Calculated properties

According to r²SCAN+D4, wolframite-type MgMoO4 has a volume of 10.8 Å³/atom. Experiment gives MgMoO4 (C2/m) a volume of 13.23 Å³/atom (293 K, diffraction). At the vdW-DF3-opt2 level, tetragonal GdRh2Si2 (I4/mmm, #139) shows a volume of 16.4 Å³/atom. According to PBE+D3, trigonal CsNO3 has a volume of 18.1 Å³/atom. Measurements on it find a volume of 18.00 Å³/atom (diffraction). At the DFT (PBEsol) level, hexagonal TbInO3 (P6_3cm, #185) shows a volume of 14.0 Å³/atom. As measured, it has a volume of 14.14 Å³/atom (273 K, diffraction).